Calculated properties

With rev-vdW-DF2, we obtain for PbCl2 (space group P63mc) a mass per unit volume of 5.026 g/cc, an average nearest-neighbour interatomic distance of 2.923 angstrom, a lattice parameter along the a axis of 4.396 angstrom and a ⟨d⟩ from the Cl site to its 3 NNs of 2.926 angstrom. In experiments on PbCl2 (orthorhombic, Pnma), the density is 5.95 g/cm³.
With GFN1-xTB (tight binding), we obtain for MnP-type NiSi (under uniaxial strain of -1.2% in the [001] direction) (remark: doubtful: it relaxed to a cell whose proportions differ from the given one's by over 8%) a wavenumber of the lowest-lying optical phonon at the Brillouin zone centre (negative if imaginary) of 72.81 1/cm.
With DFT (PBEsol), we obtain for Sn2NiCuAg4 (space group Pm) (-1.2% (001) biaxial strain) a computed bandgap of 0.00 eV.
Calculations on a two-dimensional crystal of BN with HSE06@PBE yield a computed bandgap of 5.64 eV.
With WC, we obtain for FeNaF3 (space group Cmcm) a computed bandgap of 0.00 eV.
With PBE+SOC, we obtain for Sn2CdCa (space group P4/mmm) (+1.2% (001) biaxial strain) a computed bandgap of 0.00 eV.
With SCAN, we obtain for GaAlN2 (space group P3m1) (-1% uniaxial strain along [11-20]) a computed bandgap of 3.45 eV.
Calculations on Mo2WTaP4 (space group Pmm2) with r2SCAN+rVV10 yield a density of states within about 0.2 eV of the Fermi energy of 0.414 states/eV per atom.
With MACE-MPA-0+D3(BJ) (machine-learned potential), we obtain for orthorhombic SiSe2 (space group Ibam) a volume per atom of 28.5 Å³/atom. Experiment gives SiSe2 (Ibam) a volume of 28.25 Å³/atom (diffraction).
With DFT (PBEsol), we obtain for Sn7C (space group P3m1) (remark: doubtful) a density of states within about 0.2 eV of the Fermi energy of 0.335 states/eV per atom.
With PET-MAD-S 1.6 (machine-learned potential), we obtain for TiNbSiGe (space group Pmmm) (10 GPa) a volume per atom of 14.7 Å³/atom.
With r2SCAN0, we obtain for ceria (CeO2) (space group Fm-3m) a computed bandgap of 4.62 eV. When it is measured, the band gap is 3.19 eV.
Calculations on RuSi2 (space group Fm-3m) with DFT (PBE) (remark: doubtful) yield a mean Fermi velocity ⟨vF⟩ of 5.597 10⁵ m/s.
Calculations on Mo3Ta3N4 (space group P4mm) (sheared by +6.75% between the [001] and [110] axes) with DFT (PBEsol) yield a density of states within about 0.2 eV of the Fermi energy of 0.325 states/eV per atom, an E(ε) − E(0) of 23.27 meV/atom and a stress in shear of 9.713 GPa.
With DFT (PBEsol), we obtain for CeC3O6H3 (space group R3m) a net magnetization of 0.08 μB/atom.
Calculations on Pt8GeSi7 (space group Pm) with PET-OMat-S (machine-learned potential) yield a volume per atom of 15.5 Å³/atom.